Computed values

r²SCAN+D4 gives LuSCl in #59 an E_form of -2.48 eV atom⁻¹.
HSE06 hybrid DFT predicts that AlLiCs2Cl6 in #225 has a calculated minimum vertical gap between the valence and conduction bands of 5.35 eV, a ρ of 3.26 g cm⁻³ and a decomposition energy ΔEd (compound minus competing phases) of 67 meV/atom.
r2SCAN meta-GGA gives LuNa4O2F3 in #166 a net magnetic moment μ of 0.00 μB per atom.
r²SCAN, harmonic gives TlLiO2 in #141 a lowest optical phonon frequency ω_opt(Γ) in r2SCAN (< 0 if imaginary) of 45 cm^-1, a r2SCAN frequency of the highest-lying Γ phonon before the LO-TO correction of 455 cm^-1, a softest cell-doubling zone-boundary phonon in r2SCAN (imaginary frequencies given as negative) of 16 cm^-1, a largest imaginary phonon frequency (r2SCAN, given as negative, 0 if none) of 0 cm^-1, a highest r2SCAN phonon frequency of 553 cm^-1 and a mean phonon wavenumber at the r²SCAN level of 237 cm^-1.
r²SCAN+D4 predicts that ScOCl in Pmmn has a ρ of 2.87 g cm⁻³.
r2SCAN meta-GGA gives ZnCrO4 in Cmcm a clamped-ion dielectric permittivity ε(∞) of 4.51.
HSE06+D3 predicts that ZrICl in #160 has an E_form of -1.43 eV atom⁻¹.
HSE06 hybrid DFT predicts that K4OBr2 in I4/mmm has a calculated minimum vertical gap between the valence and conduction bands of 2.20 eV.
r2SCAN meta-GGA predicts that Li2In3 in I4/mmm has a calculated bandgap of 0.00 eV.
r²SCAN, averaged at 300 K gives ordered CdSiSb0.4As1.6 in #82 an avg. mh* of 0.32 m0.
rev-vdW-DF2 gives Bi3SrO4Br3 in #107 a calculated bandgap of 0.36 eV.
Experiment gives CaMg2N2 (P-3m1) a band gap of 3.2 eV (trigonal P-3m1, powder, 300 K, diffuse reflectance). vdW-DF3-opt2 predicts that calcium magnesium nitride (CaMg2N2) in #164 has a calculated bandgap of 2.21 eV.